Calculated properties

With HSE, we obtain for monoclinic Sn₃Ag₆Au₂Cu in C2/m a V/N of 18.6 A^3/atom.
With HISS, we obtain for tetragonal Al₃CoIr₂ in P4/mmm a V/N of 12.7 A^3/atom.
Calculations on cubic RhMoZrHf in F4̄3m with optB88-vdW yield a V/N of 17.8 A^3/atom.
Calculations on TlOCl in Pmmn with MACE-MPA-0+D3(BJ) (machine-learned potential) yield a V/N of 20.5 A^3/atom.
Calculations on Ga4PAs2Sb in I-4 (-2% uniaxial strain along [110]) with LC-ωPBE yield a V/N of 22.1 A^3/atom.
Calculations on TiSTe in P-6m2 (at 6 GPa) with r²SCAN+D3(BJ) yield a V/N of 20.3 A^3/atom.
Calculations on hexagonal Ga₂FeSi in P6₃/mmc (biaxially strained by -1.2% in the (0001) plane) with HISS yield a V/N of 12.7 A^3/atom.
Calculations on tetragonal NbInO₄ in I4̄m2 with AM05 yield a V/N of 14.2 A^3/atom. In experiments on NbInO4 (P2/c), the volume is 11.96 Å³/atom (diffraction).